CoCuAs (space group F-43m, No. 216); HSE06; mean Fermi velocity ⟨v_F⟩ 6.848 10⁵ m/s
C4H12CuN2O4 (space group P21/c, No. 14), 0.5 GPa; PBEsol+DMFT; long-time d-shell moment in the paramagnet (maximum over sites) 0.804 μ_B; largest instantaneous d-electron local moment 0.910 μ_B
LiOsF6 (space group R-3); r2SCAN; ΔH_f -2.33 eV atom⁻¹
GaAlSe3 (space group Cmc21, No. 36), uniaxial [001] strain of -1%; PET-OMat-S+D3(BJ) (machine-learned potential); E(ε) − E(0) 0.792 meV per atom; axial stress under uniaxial loading (tensile positive) -1.090 GPa
ordered Zr0.5Ti0.5N (space group C2, No. 5), biaxially strained by -4.5% in the (010) plane; r2SCAN; distance from Ti to its farthest first-shell neighbor 2.272 Å; ε_⊥ (normal to the (010) plane) 3.329 %
Ga4AlAs2Sb3 (space group Imm2), -2% biaxial strain in the (100) plane; HSE06; distance from As to its farthest first-shell neighbor 2.504 Å; ε_⊥ (normal to the (100) plane) 1.169 %
monoclinic Ga2Se3; M05-2X; calculated direct band gap 4.691 eV [expt.: band gap = 2.28 eV (optical absorption edge)]
Mg5HgO6 (space group C2/m, No. 12); r2SCAN; calculated direct band gap 2.464 eV
BaGa2B2O7 (space group Cmcm), -1.5% biaxial strain in the (001) plane; PBEsol; calculated band gap 4.10 eV
C16F8I2 (space group P21/c); HSE06+D3(BJ); average electron effective mass 2.42 m_0
wurtzite HgS; HSE06; ΔH_f -0.21 eV atom⁻¹ [expt.: HgS (red, P3121): formation enthalpy = -58.6 kJ/mol (298 K)]
Sc2CoAl4Ge2 (space group I4/mmm), -2.4% biaxial strain in the (100) plane; PBEsol; cell volume per atom 16.0 A^3/atom
EuNi4Sb2 (space group P42/mnm); MACE-MPA-0 (machine-learned potential); Debye temperature from elastic constants 260.8 K
Ag3SO4F (space group P-43m, No. 215); PBEsol+D3(BJ) (remark: doubtful: it includes the strain energy of another functional's geometry); ΔH_f -0.81 eV atom⁻¹
SrCuSF (space group P4/nmm, No. 129), uniaxial [001] strain of -3.6%; MGGAC (remark: doubtful); harmonic average of the effective mass of holes over crystal directions 1.254 m_0
kesterite Cu2ZnSiS4, lattice fixed to that of Cu2ZnGeS4; r2SCAN; average electron effective mass 0.23 m_0
FeIn12 (space group Im-3, No. 204); PBEsol; cell volume per atom 23.6 A^3/atom
Cs3PSeS2 (space group Cc, No. 9); PET-MAD-S 1.6 (machine-learned potential); arithmetic mean of the Voigt and Reuss shear moduli 6.47 GPa; VRH Young's modulus 16.58 GPa; ω_max(Γ) of the simulation cell 442.7 cm-1; total energy with respect to the Cm configuration with 67% unlike-atom pairs -1.397 meV per atom; polycrystalline Poisson's ratio ν (Hill average) 0.281; polycrystalline P-wave velocity 2.366 km/s
PuB2C (space group R-3m), +4.5% biaxial strain in the (10-10) plane, other dimensions held; r2SCAN; electronic DOS in a window of about ±0.4 eV centered on the Fermi energy 0.669 states/eV per atom; spin polarisation in the vicinity of the Fermi level 68.16 %; highest spin magnetic moment among all atomic sites 4.506 μ_B
TiIr (space group P4/mmm), +1.8% shear strain between [001] and [100]; MACE-MPA-0 (machine-learned potential); E(ε) − E(0) 0.923 meV per atom; shear stress τ 1.103 GPa
ordered FeTe0.5Se0.5S (space group Pm, No. 6); r2SCAN; shortest Se nearest-neighbour distance 2.355 Å; distance from Se to its farthest first-shell neighbor 2.576 Å
Y2Pt5Si2 (space group P4/mmm, No. 123); PBEsol; arithmetic mean of the Voigt and Reuss shear moduli 64.78 GPa; VRH Young's modulus 173.1 GPa; single-crystal elastic constant C11 238.2 GPa; single-crystal elastic constant C12 119.3 GPa; single-crystal elastic constant C13 151.4 GPa; single-crystal elastic constant C33 275.3 GPa
Co2AlSi (space group Fm-3m, No. 225), collinear AFM, moments changing sign from one (111) plane to the next; PBEsol; magnetic moment 0.00 Bohr magnetons per atom
pyrite-type SiO2 (space group Pa-3, No. 205); PBEsol; ΔH_f -2.45 eV atom⁻¹ [expt.: SiO2 (low quartz (α), P3121): formation enthalpy = -910.7 kJ/mol (298 K)]